Calculated properties

DFT-PBEsol gives LaBiFe2O6 in R32 (at 5 GPa) a density of states within about 0.2 eV of the Fermi level of 0.587 states/eV per atom, a spin polarisation near the Fermi level of -59.97 % and a largest spin moment on one atom of 2.481 μB. DFT-PBE gives Ag3In5 intermetallic in Amm2 (remark: doubtful: it includes the strain energy of another functional's geometry) a formation energy of 0.06 eV per atom. PET-OMat-S (machine-learned potential) gives zirconium molybdenum nitride (ZrMoN2) in P-3m1 (remark: without LO-TO splitting) a highest zone-center phonon of 530 cm⁻¹. PET-OMAD-S (machine-learned potential) predicts that ordered Ge0.5Si0.5O2 in P21212 (at p = 4 GPa) has a volume of 8.3 Å³ per atom. DFT-PBEsol predicts that GeO8Zr3 in Amm2 has a density of 6.016 g/cm³, a mean distance to the nearest neighbour of 1.965 Å, a lattice constant a of 3.589 Å, a lattice constant b of 6.887 Å, a lattice constant c of 10.59 Å and a mean distance from the Ge site to its 4 nearest neighbours of 1.904 Å. Experimentally, In0.5Ga0.5As (alloy, F-43m) has a band gap of 0.72 eV (polycrystal, 300 K, direct, n = 5e16 to 2.5e18 cm-3, photoconductivity). DFT-HSE06 gives CuPt-ordered In0.5Ga0.5As in R3m a calculated smallest direct gap of 0.510 eV. rigid-ion Morse (force field) gives Cu2O in Pn-3m (-1.5% biaxial strain in the (001) plane) a lowest optical phonon at the zone centre (negative if imaginary) of -36.64 cm⁻¹. HSE03 predicts that CaGeMoO6 in P312 has a calculated smallest direct gap of 3.130 eV. rev-vdW-DF2 predicts that NbMoSSe3 in P3m1 (+1% biaxial strain in the (0001) plane, other dimensions held) has a density of states within about 0.2 eV of the Fermi level of 0.470 states/eV per atom, an energy relative to the unstrained cell of 2.460 meV/atom and a mean in-plane stress, positive in tension of 2.059 GPa. SevenNet-0 (machine-learned potential) predicts that ordered MgZr0.5Ti0.5O3 in P4mm has a volume of 14.0 Å³ per atom. HSE06@PBE predicts that AsF8Ta in Cmmm has a calculated band gap of 4.27 eV. DFT-PBEsol predicts that Lu2Si2O7 in C2/m has an elastic Debye temperature of 466.3 K. DFT-HSE06 gives a 2D form of SbScTe3 a calculated band gap of 1.57 eV. DFT-r2SCAN predicts that ordered LuTa0.5Nb0.5O4 in P2 (biaxial ε_∥ = +2.4%, (010) plane) has an electron effective mass of 4.43 electron masses. When Se (P3221) is measured, the volume is 27.10 Å³/atom (diffraction). PBE+D3(BJ) predicts that gray selenium (Se) has a volume of 24.4 Å³ per atom. PBE+D3(BJ) predicts that ordered ZrSe1.5S0.5 in Cm ((100) biaxial strain, ε_∥ = +1%, ε_⊥ = 0) has an energy relative to the unstrained cell of 1.699 meV/atom and a mean in-plane stress, positive in tension of 1.373 GPa. DFT-HSE06 gives Sr3MgNb2O9 in P-3m1 (+1% uniaxial strain along [11-20]) a calculated smallest direct gap of 4.405 eV. DFT-PBEsol gives tin telluride (SnTe) in Fm-3m (fixed GeTe cell) an elastic constant C11 of 263.7 GPa, an elastic constant C12 of 17.16 GPa, an elastic constant C44 of -1.04 GPa, a shear modulus (Hill average) of 26.03 GPa, a Young's modulus (Hill average) of 71.86 GPa and a Poisson's ratio (Hill average) of 0.380. DFT-PBEsol predicts that W2Ti2Si3Ge in Pmm2 has a formation energy of -0.33 eV per atom. PET-OMat-S (machine-learned potential) gives Ga2AsSb in P-4m2 (at 0.5 GPa) a volume of 26.6 Å³ per atom. PBE+U gives NbMn6O12 in R-3 a volume of 10.8 Å³ per atom. MACE-MPA-0 (machine-learned potential) predicts that AuAg9In2 in P4/mmm has an elastic constant C44 of 32.43 GPa, a Poisson's ratio (Hill average) of 0.374, a longitudinal speed of sound in a polycrystal of 3.186 km/s, a transverse speed of sound in a polycrystal of 1.429 km/s and an elastic Debye temperature of 181.0 K. HSE06@PBE predicts that magnesite (CMgO3) in R-3c has a calculated smallest direct gap of 7.627 eV. DFT-HSE06 gives a 2D form of zinc tin bromide (ZnSnBr6) a calculated band gap of 3.04 eV.